Computed values

Li2HgGeS2Se2 (Fmm2) (+2% biaxial strain in the (001) plane) was studied in GW (G0W0@HSE06), where its calculated band gap equals 2.64 eV.

Within HSE06+D3(BJ), ZrTeS2 (Pm) (remark: doubtful) is found to have a calculated band gap of 0.45 eV.

Zn3HgSe2Te2 (Amm2, no. 38) (using the Cd3HgSe2Te2 cell parameters) was studied in HSE06, where its calculated band gap equals 0.77 eV.

Within PBEsol, KAlO2 (potassium aluminate) (P63/mmc, no. 194) is found to have a calculated band gap of 4.60 eV.

Mo4Al3 (Fmmm) was studied in HSE06, where its calculated band gap equals 0.00 eV.

Nb2MoWSe8 (Pm, no. 6) (+2% equibiaxial strain in (001)) was studied in HSE06+D3(BJ), where its calculated band gap equals 0.00 eV.

Within r²SCAN, Cs2AuSb (Cmcm) is found to have a calculated band gap of 1.32 eV.

Mg3ZnS2Se2 (P3m1, no. 156) was studied in vdW-DF, where its calculated band gap equals 2.15 eV.

C10H8Br2Cl2N2Pd (P-1, no. 2) (at 0.5 GPa) was studied in rVV10, where its calculated band gap equals 2.29 eV.

RuPt (P4/mmm, no. 123) (strained +3.38% in shear between [001] and [100]) was studied in GW (G0W0@PBE), where its calculated band gap equals 0.00 eV.

Hf2O (P-3m1, no. 164) was studied in PBEsol, where its calculated band gap equals 0.00 eV.

Within CAM-B3LYP, Na4AlGaF10 (C2/m, no. 12) (strained +3.6% in shear between [100] and [010]) is found to have a calculated band gap of 11.31 eV.

Within WC, rhombohedral LaGaO3 (R-3c) (+5.4% shear strain between [0001] and [1-100]) is found to have a calculated band gap of 3.38 eV. When unstrained LaGaO3 (Pnma) is measured, the band gap is 4.4 eV.

C2H8CdN2O4Te2 (P21/c) (at 8 GPa) was studied in revM11, where its calculated band gap equals 8.10 eV.

Within HSE06, La2Y3LuO9 (P3m1, no. 156) (+0.8% equibiaxial strain in (10-10)) is found to have a calculated band gap of 5.57 eV.

Ba2SrCu3As3 (R32, no. 155) (ε = +1% along [11-20], all other strain components zero) was studied in HSE06 (remark: doubtful), where its calculated band gap equals 0.37 eV.

Within PBEsol+DMFT, Y4PdAu2Zn (R-3m) (+1% uniaxial strain along [11-20]) is found to have a calculated band gap of 0.00 eV.

Within GLLB-SC, RbPbBi (P63mc, no. 186) (+2% equibiaxial strain in (11-20)) is found to have a calculated band gap of 0.39 eV.

Within PBEsol, La2Co2ZnCd (P-3m1) (on the lattice of La2Pd2ZnCd) is found to have a calculated band gap of 0.00 eV.

Ca3SrNb2O9 (P-3m1) was studied in optB86b-vdW, where its calculated band gap equals 2.98 eV.

In2ZnN (Cmcm, no. 63) ([100] axis strained uniaxially by +3%) was studied in LDA, where its calculated band gap equals 0.00 eV.

TaPt2Se3Te3 (Cm, no. 8) (at 8 GPa) was studied in HSE06+D3(BJ), where its calculated band gap equals 0.00 eV.

Sc5Ag4In (P4/mmm, no. 123) (+1.5% equibiaxial strain in (001)) was studied in PBEsol, where its calculated band gap equals 0.00 eV.

BaPt2P (I41/amd, no. 141) (+4.5% equibiaxial strain in (110)) was studied in HSE06, where its calculated band gap equals 0.00 eV.

C2H12In2N2 (P21/c, no. 14) was studied in HSE06+D3(BJ), where its calculated band gap equals 5.18 eV.

C2H6Cl5TaTe (Cmc21) was studied in HSE06+D3(BJ), where its calculated band gap equals 2.74 eV.

Hf3PtSe8 (P-1, no. 2) (P-1-type ordering) was studied in HSE06+D3(BJ), where its calculated band gap equals 0.79 eV.

VTi2S2Se4 (P3m1, no. 156) (using the TaTi2S2Se4 cell parameters) was studied in HSE06+D3(BJ), where its calculated band gap equals 0.00 eV.

Within HSE06, Pb2HgSTe2 (I4/mmm, no. 139) (at 4.5 GPa) is found to have a calculated band gap of 0.00 eV.

Fe5Pt4Ni (P4/mmm) (+1.5% uniaxial strain along [001]) was studied in HSE06 (remark: doubtful: the cell isn't fully relaxed), where its calculated band gap equals 0.00 eV.

Within LDA, Ni5LiP (P4/mmm) (+4.5% uniaxial strain along [110], other dimensions held) is found to have a calculated band gap of 0.00 eV.

Within HSE06, MgCd3STe3 (P3m1) is found to have a calculated band gap of 1.63 eV.